DFT results

PET-OMat-S+D3(BJ) (machine-learned potential) gives CsInP2S6 (#44) (remark: without LO-TO splitting) an ω_max(Γ) of 626 1/cm.

In experiments on HgTe (zinc blende, F-43m), the highest zone-centre phonon is 116 cm⁻¹ (film, 1.5 K, resonant Raman scattering). Stillinger-Weber (force field) predicts that zinc-blende mercury(II) telluride (under 2 GPa pressure) (remark: without LO-TO splitting) has an ω_max(Γ) of 178 1/cm.

PET-OMat-S (machine-learned potential) gives RuCuAl4 (#123) (remark: without LO-TO splitting) an ω_max(Γ) of 382 1/cm.

In the lab, unstrained AlP (F-43m) shows a zone-centre TO phonon of 13.2 THz. GFN1-xTB (tight binding) gives zinc-blende AlP (F-43m) (+1.2% biaxial strain in the (110) plane) (remark: without LO-TO splitting) an ω_max(Γ) of 363 1/cm.

Experiment gives unstrained ZrO2 (tetragonal, P42/nmc) a highest zone-centre phonon of 648 cm⁻¹ (powder, Raman spectroscopy). PBE gives ZrO2 (P42/nmc) (-3.6% biaxial strain in the (110) plane) (remark: without LO-TO splitting) an ω_max(Γ) of 673 1/cm.

PBEsol gives TaNb2N3 (R32) (-2% biaxial strain in the (0001) plane) (remark: without LO-TO splitting) an ω_max(Γ) of 606 1/cm.

SevenNet-0 (machine-learned potential) gives Ti2CN (#123) (under 8 GPa pressure) (remark: without LO-TO splitting) an ω_max(Γ) of 558 1/cm.

PBE gives B2 YZn (Pm-3m) (remark: without LO-TO splitting) an ω_max(Γ) of 142 1/cm.

PBEsol predicts that KLaRu2O6 (Amm2) (+1.5% biaxial strain in the (001) plane) (remark: without LO-TO splitting) has an ω_max(Γ) of 736 1/cm.

MACE-MPA-0 (machine-learned potential) predicts that MnFe2Ni9 (#65) (remark: without LO-TO splitting) has an ω_max(Γ) of 274 1/cm.

Stillinger-Weber (force field) predicts that a 2D form of tungsten(IV) sulfide (WS2) (remark: without LO-TO splitting) has an ω_max(Γ) of 486 1/cm.

Experimentally, Sr2TiO4 (I4/mmm) has a highest zone-centre phonon of 578 cm⁻¹ (powder, Raman). optB88-vdW predicts that Ruddlesden-Popper Sr2TiO4 (I4/mmm) (remark: without LO-TO splitting) has an ω_max(Γ) of 549 1/cm.

PBE predicts that hexagonal CsMgCl3 (P63/mmc) (-3% biaxial strain in the (0001) plane) (remark: without LO-TO splitting) has an ω_max(Γ) of 365 1/cm.

EAM (force field) predicts that Au3Cu (#221) ((001) plane strained biaxially by +1.5%) (remark: without LO-TO splitting) has an ω_max(Γ) of 155 1/cm.

PBE+D3(BJ) gives CuGaCl4 (#10) (remark: without LO-TO splitting) an ω_max(Γ) of 304 1/cm.

r2SCAN predicts that a 2D form of zirconium chloronitride (ZrNCl) (uniaxially strained in-plane by +1.5%, normal to a shortest lattice vector, remaining dimensions unchanged) (remark: without LO-TO splitting) has an ω_max(Γ) of 674 1/cm.